First-principles data

Compound, Space group, experimental value, Theory, Result
perovskite RbCoF3, -, "a = 4.138 Å (cubic perovskite, 298 K)", PBE+U, lattice constant a 4.196 Å
K2Mg(CO3)2, "R-3m, rhombohedral", "a = 5.155, c = 17.31 Å (298 K, synchrotron powder XRD)", r2SCAN, lattice constant a 5.147 Å; lattice constant c 17.174 Å
ZnS2, Pa-3, a = 5.954 Å, optB88-vdW, lattice constant a 5.995 Å
chalcopyrite CuAlTe2, -, "a = 5.976, c = 11.8 Å (chalcopyrite, 298 K)", PBE+D3, lattice constant a 6.004 Å; lattice constant c 11.936 Å
Nb, "Im-3m, cubic", "a = 3.301 Å (bcc, 298 K)", BEEF-vdW, lattice constant a 3.316 Å
alpha-GaAsO4, -, a = 5 Å (low quartz type), PBE0, lattice constant a 5.085 Å; lattice constant c 11.491 Å
scacchite (MnCl2), R-3m, "a = 3.711, c = 17.59 Å (scacchite, 298 K, X-ray diffraction)", vdW-DF2, lattice constant a 3.783 Å; lattice constant c 17.763 Å
Na5Al3F14, "P4/mnc, tetragonal", "a = 7.02, c = 10.38 Å (K7_5)", HSEsol, lattice constant a 6.945 Å; lattice constant c 10.350 Å
TiBr4, "Pa-3, cubic", "a = 11.3 Å (cubic, X-ray diffraction)", optB86b-vdW, lattice constant a 11.106 Å
bcc Fe, -, "a = 2.866 Å (bcc, polycrystal, 298 K, high-purity vacuum-melted iron)", r2SCAN0, lattice constant a 2.904 Å
wurtzite MgTe, -, "a = 4.52, c = 7.33 Å (wurtzite)", PBE, lattice constant a 4.610 Å; lattice constant c 7.499 Å
hexagonal La2O3, -, "a = 3.94, c = 6.13 Å (hexagonal)", vdW-DF3-opt2, lattice constant a 3.924 Å; lattice constant c 6.078 Å